DFT results

With r²SCAN, we obtain for Fe2Pt (Fd-3m) (spins parallel) a net spin moment of 2.01 μ_B/atom.
With BEEF-vdW, we obtain for CuAl2-type FeGe2 (+1.5% shear strain between [110] and [001]) a net spin moment of 0.38 μ_B/atom.
Calculations on MnAl6Ge2 (P-62m) (on the lattice of MnAl6Sn2) with HSE06 yield a net spin moment of 0.18 μ_B/atom.
Calculations on CaMn2O3 (Immm) with r²SCAN yield a net spin moment of 1.67 μ_B/atom.
Calculations on Co3Al4 (I4/mmm) with r2SCAN+SOC yield a net spin moment of 0.51 μ_B/atom.
With HSE06, we obtain for Ti4CrN4 (I4/m) (+2.4% biaxial strain in the (001) plane) a net spin moment of 0.29 μ_B/atom.
Calculations on Cs2MoI3Br3 (P-3m1) (+1% biaxial strain in the (0001) plane) with PBEsol yield a net spin moment of 0.22 μ_B/atom.
Calculations on FeIn2SnO6 (R-3) (spins ferromagnetic) with HSE06 yield a net spin moment of 0.40 μ_B/atom.
With PBEsol, we obtain for FeIr6Cu (P4/mmm) (-1.2% uniaxial strain along [110]) a net spin moment of 0.35 μ_B/atom.
Calculations on MgMnCo2 (R-3m) (on the lattice of MgMnRh2) with r²SCAN yield a net spin moment of 0.69 μ_B/atom.
Calculations on FeRu2Ga (Fm-3m) (at 6 GPa) with optB86b-vdW+SOC yield a net spin moment of 0.76 μ_B/atom.
With HISS, we obtain for TaIrCo4 (F-43m) (+0.75% biaxial strain in the (001) plane) a net spin moment of 1.26 μ_B/atom.
With PBEsol, we obtain for LiEuBi (P63/mmc) a net spin moment of 2.33 μ_B/atom.
Calculations on Mn3AsCl2Br (Pm) (-1.5% biaxial strain in the (010) plane, other dimensions held) with PBEsol yield a net spin moment of 2.06 μ_B/atom.
With HISS, we obtain for Fe3As2O8 (P-1) (-1% biaxial strain in the (001) plane) a net spin moment of 0.92 μ_B/atom.
With vdW-DF-cx, we obtain for rokühnite (H4FeO2Cl2) (+3% uniaxial strain along [001], other dimensions held) a net spin moment of 0.44 μ_B/atom. Experimentally, unstrained H4FeO2Cl2 (C2/m) has a saturation moment per atom of 0.4722 μB (in a saturating field, 4 K, static-field magnetization).
With vdW-DF2, we obtain for SnV2S5Te (P3m1) (+1.5% biaxial strain in the (0001) plane) a net spin moment of 0.22 μ_B/atom.
Calculations on Mn8N (Fm-3m) with PBEsol+SOC (remark: doubtful) yield a net spin moment of 0.04 μ_B/atom.
Calculations on PuRu2 (P63/mmc) with r²SCAN (remark: doubtful) yield a net spin moment of 1.23 μ_B/atom.
Calculations on PbFe4As10O22 (P-1) (-0.5% biaxial strain in the (001) plane) with HSE06 (remark: not the ground state) yield a net spin moment of 0.54 μ_B/atom.
With r²SCAN, we obtain for PuRh2Si2 (I4/mmm) (+1% biaxial strain in the (100) plane) (remark: not the ground state) a net spin moment of 1.09 μ_B/atom.
With PBEsol, we obtain for MnFeHfGa2 (I-4m2) a net spin moment of 0.79 μ_B/atom.
With rVV10, we obtain for VSn2S4Se2 (C2/m) (on the lattice of TaSn2S4Se2) a net spin moment of 0.10 μ_B/atom.
Calculations on Co4Al3Ge (Pmmm) (-3% uniaxial strain along [001]) with TASK yield a net spin moment of 0.21 μ_B/atom.